crystal & symmetry & case & theory & result & expt. \\
\hline
Ge3Si & C2/m & Al substituting for Ge (site 2 of 6), 4.17% Al & r²SCAN & unit-cell parameter a 26.07 Å; lattice parameter b 3.974 Å; c-axis length 6.853 Å; average distance from the impurity site to the 4 nearest atoms 2.445 Å; change in average atomic volume 0.210 % & - \\
Sc5Ni2Sn & #69 & - & r²SCAN & unit-cell parameter a 10.17 Å; lattice parameter b 10.17 Å; c-axis length 12.39 Å & - \\
Hf2InB2 & #65 & - & r²SCAN & unit-cell parameter a 3.114 Å; lattice parameter b 14.19 Å; c-axis length 3.357 Å; density 11.05 g/cm^3; nearest-neighbor distance averaged over all atoms 2.272 Å; minimum distance between any two atoms 1.716 Å & - \\
Ag2PdF4 & - & (010) slab, about 9 Å thick (on the ordered crystal's own axes) & PBEsol & unit-cell parameter a 4.016 Å; lattice parameter b 5.654 Å; nearest-neighbor distance averaged over all atoms 2.067 Å; vertical distance between the top and bottom atoms 8.085 Å & - \\
FePt2Ni5 & #65 & - & r²SCAN & unit-cell parameter a 7.284 Å; lattice parameter b 7.310 Å; c-axis length 3.625 Å & - \\
AuCu2Zn & - & (110) slab, about 9 Å thick ({101} on the underlying tetragonal axes) & PBEsol & unit-cell parameter a 4.456 Å; lattice parameter b 5.514 Å; nearest-neighbor distance averaged over all atoms 2.587 Å; vertical distance between the top and bottom atoms 6.827 Å & - \\
Ta5V5Si6 & #38 & - & r²SCAN & unit-cell parameter a 4.926 Å; lattice parameter b 12.55 Å; c-axis length 7.390 Å & - \\
Mn2FeWO6 & R3 & - & r²SCAN & unit-cell parameter a 5.223 Å; c-axis length 13.91 Å & a = 5.297, c = 13.939 Å (polycrystal, 295 K, synchrotron powder XRD) \\
orthorhombic MgGeN2 & #33 & Pd(Ge) center, 1 in 8 & r²SCAN & unit-cell parameter a 5.553 Å; lattice parameter b 6.633 Å; c-axis length 5.185 Å; average distance from the impurity site to the 4 nearest atoms 2.033 Å; change in average atomic volume 1.728 % & - \\
HgAl2S4 & #82 & Cd(Al) center (site 1 of 2), 1 in 10 & r²SCAN & unit-cell parameter a 5.600 Å; c-axis length 10.33 Å; average distance from the impurity site to the 4 nearest atoms 2.518 Å; change in average atomic volume 1.626 % & - \\
ZrS3 & P21/m & In substituting for Zr, 1 in 8 & rVV10 & unit-cell parameter a 5.202 Å; lattice parameter b 3.722 Å; c-axis length 9.151 Å; average distance from the impurity site to the 8 nearest atoms 2.881 Å; change in average atomic volume 2.562 % & - \\
α-WO3 & #130 & Zn(W) center, 1 in 8 & r²SCAN & unit-cell parameter a 5.478 Å; c-axis length 7.530 Å; average distance from the impurity site to the 5 nearest atoms 1.991 Å; change in average atomic volume 4.324 % & - \\
La2TeH4 & #166 & P(Te) center, 14.3% P & r²SCAN & unit-cell parameter a 4.103 Å; average distance from the impurity site to the 14 nearest atoms 3.291 Å; change in average atomic volume -1.231 % & - \\
In2NP & P3m1 & Sn substituting for P (site 3 of 4), 25% Sn & r²SCAN & unit-cell parameter a 3.836 Å; c-axis length 26.41 Å; average distance from the impurity site to the 4 nearest atoms 2.857 Å; change in average atomic volume 3.402 % & - \\
NbMoAlC & #186 & - & r²SCAN & unit-cell parameter a 3.067 Å; c-axis length 13.63 Å & - \\
orthorhombic perovskite SrSnO3 & #62 & Ca(Sr) center, 1 in 8 & r²SCAN & unit-cell parameter a 5.726 Å; lattice parameter b 8.066 Å; c-axis length 5.699 Å; average distance from the impurity site to the 8 nearest atoms 2.609 Å; change in average atomic volume -0.720 % & - \\
KIBr2 & #166 & Se(Br) center, 1 in 14 & r²SCAN & unit-cell parameter a 5.200 Å; c-axis length 24.79 Å; mean dopant–nearest-neighbour distance 2.487 Å; change in average atomic volume -0.669 % & - \\
Cu2MnSiSe4 & I-42m & - & r²SCAN & unit-cell parameter a 5.640 Å; c-axis length 10.89 Å & - \\
Sc2MnS4 & #12 & As(S) center (4-fold site), 1 in 16 & r²SCAN & unit-cell parameter a 13.53 Å; lattice parameter b 3.688 Å; c-axis length 6.413 Å; average distance from the impurity site to the 4 nearest atoms 2.623 Å; change in average atomic volume -0.076 % & - \\
Sn6GeSi3 & #160 & - & r²SCAN & unit-cell parameter a 4.340 Å; c-axis length 53.56 Å & - \\
Co2AlSi & - & (110) slab, about 8 Å thick (on the ordered crystal's own axes) & PBEsol & unit-cell parameter a 3.791 Å; lattice parameter b 6.044 Å; nearest-neighbor distance averaged over all atoms 2.345 Å; vertical distance between the top and bottom atoms 6.054 Å & - \\
WC-type NbN & #187 & Cu(Nb) center, 1 in 18 & r²SCAN & unit-cell parameter a 2.956 Å; c-axis length 2.855 Å; average distance from the impurity site to the 6 nearest atoms 2.321 Å; change in average atomic volume -0.553 % & - \\
Sc5Ge3 & #193 & Al(Ge) center, 1 in 12 & r²SCAN & unit-cell parameter a 7.954 Å; c-axis length 5.917 Å; average distance from the impurity site to the 11 nearest atoms 3.004 Å; change in average atomic volume 0.761 % & - \\
Sn5Ge9 & Cm & - & r²SCAN & unit-cell parameter a 7.360 Å; lattice parameter b 4.249 Å; c-axis length 24.40 Å & - \\